DFT (PBEsol) run on Al₆AgIrTi (P4mm) finished: volume = 18.1 Å³/atom
AM05 run on NiAgIn4 (P4/mmm), at 1.5 GPa finished: volume = 20.8 Å³/atom
HSE06 hybrid DFT run on CsRb2NbSe3Te (Cm), +1% uniaxial strain along [010] finished: volume = 40.9 Å³/atom
r2SCAN meta-GGA run on V6RhSi (Pm-3) finished: volume = 13.1 Å³/atom
MACE-MPA-0 (machine-learned potential) run on Zr₄Si₂CN (P-3m1) finished: volume = 15.9 Å³/atom
GFN1-xTB (tight binding) run on AlInPAs (R3m), +1% biaxial strain in the (0001) plane finished: volume = 23.9 Å³/atom
r²SCAN+D3(BJ)-ATM run on AuRbO₂ (Cmcm) finished: volume = 21.0 Å³/atom [measured: volume = 20.89 Å³/atom (diffraction)]
DFT (PBEsol) run on alpha-AgGaO2 (R-3m), -1% uniaxial strain along [11-20] finished: volume = 11.8 Å³/atom [measured: unstrained AgGaO2 (Pna21): volume = 13.59 Å³/atom (293 K, diffraction)]